{"formula": "Hf6S10TeSe", "case": "2D form, biaxial in-plane strain ε = +2%", "xc": "HSE06", "calculated lowest direct band-gap energy E_dir [eV]": 1.657}
{"formula": "ordered Zr0.5Ti0.5O2", "sg": "No. 115", "xc": "GGA-PBEsol", "calculated lowest direct band-gap energy E_dir [eV]": 2.448, "expt.": "Zr0.5Ti0.5O2 (alloy, Pbcn): band gap = 3.65 eV (diffuse reflectance at room temperature)"}
{"formula": "ordered Mg0.625Zn0.375O", "sg": "No. 160", "case": "(0001) in-plane biaxial strain of +1%", "xc": "AM05", "calculated lowest direct band-gap energy E_dir [eV]": 1.826}
{"formula": "Cu2InScO4", "sg": "No. 10", "xc": "r²SCAN", "calculated lowest direct band-gap energy E_dir [eV]": 1.717}